Calculations on TiNbRu2 (P4/mmm) with r2SCAN yield a volume of 15.1 Å³/atom.

Calculations on Sr3Si2As4 (C2/c) with PBEsol yield a volume of 26.3 Å³/atom. When it is measured, the volume is 26.78 Å³/atom (diffraction).

With r2SCAN, we obtain for ordered Hf₀.₂₅Zr₀.₅Ti₀.₂₅O₂ (#38) a volume of 10.9 Å³/atom.

With LDA, we obtain for Se (#152) (uniaxially strained by -2% along [112̄0]) a volume of 22.7 Å³/atom. In the lab, unstrained Se (P3221) shows a volume of 27.10 Å³/atom (diffraction).

Calculations on CaCu₅ (#191) with PET-OMAD-S (machine-learned potential) yield a volume of 14.5 Å³/atom.

With r2SCAN, we obtain for VFeP (#216) a volume of 12.4 Å³/atom.

Calculations on Sc₅In₂N₇ (#12) with PBE yield a volume of 12.0 Å³/atom.

Calculations on Ti₂Sn₃S₁₀ (#12) (uniaxially strained by +0.75% along [010]) with rev-vdW-DF2 yield a volume of 21.9 Å³/atom.